Computed values

Q: What does DFT-r2SCAN give for Pd2CaO4 (I41/a, no. 88)?
A: The site magnetic moment (max.) is 0.31 μB, the magnetic polarization J is 0.19 T, the absolute DOS spin polarization at E_F is 49 % and the energy advantage of parallel spin alignment over the best alternative arrangement is 11 meV per magnetic atom.

Task: estimate the r2SCAN+rVV10 result for Bi2Sn2Cs(103) (I4/mmm, no. 139).
Answer: workfunction 3.5 eV

Task: estimate the DFT-r2SCAN result for Ni8ScP2 (C2/m, no. 12).
Answer: crystal density 7.51 g cm⁻³, formation energy ΔE_cp relative to the most competing phases 40 meV/atom, cohesive energy E_c 4.87 eV atom⁻¹ and total density of states (TDOS) at E_F 0.65 per eV per atom

Experiment gives CaLi2SiO4 (I-42m) a volume of 10.33 Å³/atom (diffraction).
Q: What does r2SCANh give for CaLi2SiO4 (I-42m, no. 121)?
A: The volume per atom is 10 Å³/atom.